Simulation summary

| crystal | symmetry | case | experiment | functional | remark | result |
|---|---|---|---|---|---|---|
| Eu3Au7B2 | P6_3/mmc | - | - | PBE+U | - | energy of formation -0.27 eV per atom |
| TiSi3C4 | P-4m2 | - | - | DFT (PBE) | doubtful: it includes the strain energy of another functional's geometry | energy of formation -0.15 eV per atom |
| zirconium germanate | Pmn2_1 | (100) plane strained biaxially by +1.5% | - | DFT (PBE) | - | hole mass (harmonic mean over directions) 1.951 m_e; energy relative to the unstrained cell 4.638 meV/atom; mean in-plane stress, positive in tension 4.436 GPa |
| ordered AlTe0.5Se0.5 | P-6m2 | - | - | r2SCAN+D3(BJ) | - | hole mass (harmonic mean over directions) 0.441 m_e |
| SrAlSiH | P3m1 | - | band gap = 0.63 eV (powder, optical absorption) | GW (G0W0@PBE) | - | calculated band gap 1.22 eV |
| osmium sesquisilicide | Pbcn | - | - | DFT (PBEsol) | - | longest distance from Os to its first shell of neighbours 3.045 Å |
| AuCu2Sn3 | P-3m1 | - | - | PET-OMat-S (machine-learned potential) | - | energy of formation -0.09 eV per atom |
| ordered ZnS0.5Se0.5 | P3m1 | - | - | SevenNet-0 (machine-learned potential) | - | volume 21.9 Å³ per atom |
| Zr2NbCN2 | Cm | Cm configuration, 44% heteroatomic pairs | - | r2SCAN meta-GGA | - | volume 12.8 Å³ per atom |
| Al8C3Si3 | Cm | +2% biaxial strain parallel to (001), zero out-of-plane strain | - | RPBE | - | density of states within about 0.4 eV of the Fermi level 0.190 states/eV per atom |
| Cd3SSe2 | R3 | +3% biaxial strain in the (0001) plane | - | DFT (PBEsol) | - | hole mass (harmonic mean over directions) 0.186 m_e; energy relative to the unstrained cell 11.87 meV/atom; mean in-plane stress, positive in tension 2.436 GPa |
| 413 MAX phase Ti4AlN3 | - | (0001) plane strained biaxially by +1% | unstrained Ti4AlN3 (P63/mmc): volume = 11.33 Å³/atom (diffraction) | WC | - | volume 11.3 Å³ per atom |
| cubic germanium telluride | Fm-3m | - | volume = 27.16 Å³/atom (diffraction) | r2SCAN+rVV10 | - | volume 26.4 Å³ per atom |
| fluorite-type PtSn2 | Fm-3m | - | - | r2SCAN meta-GGA | - | lowest optical phonon at the zone centre (negative if imaginary) 128.6 cm⁻¹ |
| SnSi2 | Fm-3m | - | - | DFT-LDA | - | density of states within about 0.2 eV of the Fermi level 0.600 states/eV per atom; mean Fermi velocity 10.71 10⁵ m/s |
| ThOTe | P4/nmm | - | optical gap = 1.45 eV (at an unstated temperature, by optical absorption, on a single crystal) | DFT-LDA | - | calculated band gap 0.00 eV |
| Pb4Sn2Bi2O13 | Imm2 | - | - | DFT (PBEsol) | - | mean electron mass 0.46 electron masses |
| Hg3ZnS2Se2 | P3m1 | - | - | MACE-MPA-0 (machine-learned potential) | - | lowest optical phonon at the zone centre (negative if imaginary) 19.22 cm⁻¹ |
| ZnSnO2 | P4mm | pressurized to 3 GPa | - | GLLB-SC | - | mean electron mass 0.52 electron masses |
| FePtPdNi | Pmmm | -0.75% biaxial strain in the (010) plane | - | PET-OMat-S (machine-learned potential) | - | volume 13.5 Å³ per atom |
| LaCr4Fe5Ge4 | I4/mcm | - | - | DFT (PBE) | - | lattice constant a 8.154 Å; lattice constant c 11.91 Å |
| CaAl2 | Fd-3m | keeping the BaAl2 lattice | - | DFT (PBEsol) | - | mean distance to the nearest neighbour 3.138 Å; mean distance from the Ca site to its 16 nearest neighbours 3.518 Å |
| Hf2Nb3 | Fmmm | - | - | DFT (PBE) | - | volume 19.6 Å³ per atom |
| MnFe2CoNi8 | P4mm | - | - | r2SCAN meta-GGA | doubtful: it includes the strain energy of another functional's geometry | energy of formation -0.15 eV per atom |
| wurtzite AlAs | P63mc | - | AlAs (zincblende, F-43m): bulk modulus = 77 GPa | PW91 | - | bulk modulus 68 GPa |
| LaAl3C3 | P63/mmc | +2.4% biaxial strain in the (0001) plane, other dimensions held | - | SevenNet-0 (machine-learned potential) | - | energy relative to the unstrained cell 15.59 meV/atom; mean in-plane stress, positive in tension 7.412 GPa |
| RuNiCuAl2 | I4mm | - | - | DFT (PBEsol) | - | calculated band gap 0.00 eV |
| Ga4P3Bi | Amm2 | - | - | DFT (PBE) | - | density 5.093 g/cm³; mean distance to the nearest neighbour 2.433 Å; lattice constant a 4.038 Å; lattice constant b 8.140 Å; lattice constant c 11.52 Å; mean distance from the Bi site to its 4 nearest neighbours 2.642 Å |
| VTaGe2 | Pmm2 | - | - | DFT (PBEsol) | - | calculated band gap 0.00 eV |
| InMn2AlSn2 | P4mm | magnetic moments reversed on every other (110) plane | - | DFT-LDA | - | density of states within about 0.4 eV of the Fermi level 0.665 states/eV per atom; largest spin moment on one atom 2.840 μB; energy relative to the ferromagnetic start 59.02 meV per Mn atom |
| alpha-manganese(II) sulfate | - | magnetic moments reversed on every other (001) plane | MnSO4 (orthorhombic, Cmcm): ordered moment = 4.8 μB (for Mn, 4.2 K) | DFT (PBE) | - | largest spin moment on one atom 4.856 μB |
| Co | Fm-3m | - | bulk modulus = 187 GPa (fcc) | r2SCAN meta-GGA | - | bulk modulus 210 GPa |